{"compound": "PtCo3SnS2", "space_group": "R-3m", "system": "+0.8% strain applied along the [0001] axis", "method": "DFT (PBEsol)", "unit-cell parameter a [Å]": 5.163, "c [Å]": 13.21, "density ρ [g/cc]": 9.060, "average distance from each atom to its closest neighbor [Å]": 2.276, "shortest Co–neighbor distance in the first coordination shell [Å]": 2.138, "longest Co bond length in the first coordination shell [Å]": 2.138}
{"compound": "InGa2Al5N8", "space_group": "P-42m", "system": "-1% biaxial strain in the (001) plane", "method": "DFT (PBE)", "unit-cell parameter a [Å]": 4.475, "c [Å]": 9.110, "density ρ [g/cc]": 4.562, "average distance from each atom to its closest neighbor [Å]": 1.927, "shortest Al–neighbor distance in the first coordination shell [Å]": 1.900, "longest Al bond length in the first coordination shell [Å]": 1.912}
{"compound": "Mg4Zn3O7", "space_group": "R3m", "system": "at 2 GPa", "method": "DFT (PBE)", "unit-cell parameter a [Å]": 3.021, "c [Å]": 51.70, "density ρ [g/cc]": 4.942, "average distance from each atom to its closest neighbor [Å]": 2.125, "shortest O–neighbor distance in the first coordination shell [Å]": 2.109, "longest O bond length in the first coordination shell [Å]": 2.161}
{"compound": "CdZnSSe", "space_group": "Pmm2", "system": "+1.2% strain applied along the [010] axis", "method": "DFT (PBEsol)", "unit-cell parameter a [Å]": 4.004, "lattice constant b [Å]": 4.102, "c [Å]": 5.740, "density ρ [g/cc]": 5.087, "average distance from each atom to its closest neighbor [Å]": 2.423, "shortest Zn–neighbor distance in the first coordination shell [Å]": 2.357}
{"compound": "MgLa2O4", "space_group": "I4/mmm", "system": "+2.4% strain applied along the [110] axis", "method": "DFT (PBE)", "unit-cell parameter a [Å]": 3.964, "c [Å]": 12.50, "density ρ [g/cc]": 6.196, "average distance from each atom to its closest neighbor [Å]": 2.146, "shortest La–neighbor distance in the first coordination shell [Å]": 2.304, "longest La bond length in the first coordination shell [Å]": 2.890}
{"compound": "Nb2WCrN4", "space_group": "Amm2", "system": "+1% biaxial strain parallel to (001)", "method": "DFT (PBEsol)", "unit-cell parameter a [Å]": 2.898, "lattice constant b [Å]": 5.649, "c [Å]": 9.835, "density ρ [g/cc]": 9.853, "average distance from each atom to its closest neighbor [Å]": 2.153, "shortest N–neighbor distance in the first coordination shell [Å]": 2.142}
{"compound": "FeZnTe2", "space_group": "P-4m2", "method": "rev-vdW-DF2", "unit-cell parameter a [Å]": 4.041, "c [Å]": 6.090, "density ρ [g/cc]": 6.287, "average distance from each atom to its closest neighbor [Å]": 2.660, "shortest Fe–neighbor distance in the first coordination shell [Å]": 2.660, "longest Fe bond length in the first coordination shell [Å]": 2.857}
{"compound": "Zn2GeSiN4", "space_group": "Pc", "method": "DFT (PBEsol)", "unit-cell parameter a [Å]": 5.109, "lattice constant b [Å]": 6.331, "c [Å]": 5.338, "density ρ [g/cc]": 5.530, "average distance from each atom to its closest neighbor [Å]": 1.845, "β angle of the conventional unit cell [°]": 90.02}
{"compound": "Al3P2As", "space_group": "P3m1", "system": "+1.5% strain applied along the [0001] axis", "method": "DFT (PBEsol)", "unit-cell parameter a [Å]": 3.905, "c [Å]": 9.739, "density ρ [g/cc]": 2.812, "average distance from each atom to its closest neighbor [Å]": 2.395, "shortest Al–neighbor distance in the first coordination shell [Å]": 2.387, "longest Al bond length in the first coordination shell [Å]": 2.474}
{"compound": "Ga4N3As", "space_group": "P3m1", "system": "-3% strain applied along the [1-100] axis", "method": "DFT (LDA)", "unit-cell parameter a [Å]": 3.238, "c [Å]": 11.38, "density ρ [g/cc]": 6.246, "average distance from each atom to its closest neighbor [Å]": 1.991, "shortest As–neighbor distance in the first coordination shell [Å]": 2.310, "longest As bond length in the first coordination shell [Å]": 2.462}
{"compound": "Tl2AuNiSn2", "space_group": "Pna2_1", "method": "DFT (PBE)", "unit-cell parameter a [Å]": 6.900, "lattice constant b [Å]": 14.71, "c [Å]": 5.738}
{"compound": "GeSiO4", "space_group": "P2_1", "system": "+0.8% strain applied along the [001] axis", "method": "DFT (PBEsol)", "unit-cell parameter a [Å]": 4.999, "lattice constant b [Å]": 5.036, "c [Å]": 7.089, "density ρ [g/cc]": 3.065, "shortest Si–neighbor distance in the first coordination shell [Å]": 1.619, "longest Si bond length in the first coordination shell [Å]": 1.631}
{"compound": "NbAs", "space_group": "I41md", "method": "DFT (PBEsol)", "unit-cell parameter a [Å]": 3.442, "c [Å]": 11.58, "density ρ [g/cc]": 8.127, "average distance from each atom to its closest neighbor [Å]": 2.603, "shortest Nb–neighbor distance in the first coordination shell [Å]": 2.603, "longest Nb bond length in the first coordination shell [Å]": 2.610, "expt.": "a = 3.453, c = 11.672 Å, density = 7.93 g/cm³ (tetragonal)"}
{"compound": "KMgBi", "space_group": "P4/nmm", "method": "DFT (PBEsol)", "unit-cell parameter a [Å]": 4.866, "c [Å]": 8.333, "density ρ [g/cc]": 4.585, "average distance from each atom to its closest neighbor [Å]": 3.201, "expt.": "a = 4.881, c = 8.377 Å (295 K, powder X-ray diffraction)"}
{"compound": "SrAgBi", "space_group": "P6_3/mmc", "method": "DFT (PBE)", "unit-cell parameter a [Å]": 4.947, "c [Å]": 8.756, "density ρ [g/cc]": 7.239, "average distance from each atom to its closest neighbor [Å]": 3.104, "shortest Ag–neighbor distance in the first coordination shell [Å]": 2.856, "longest Ag bond length in the first coordination shell [Å]": 2.856, "expt.": "a = 4.876, c = 8.48 Å"}
{"compound": "HoCo6Ga6", "space_group": "Immm", "method": "DFT (PBE)", "unit-cell parameter a [Å]": 5.045, "lattice constant b [Å]": 8.169, "c [Å]": 8.619}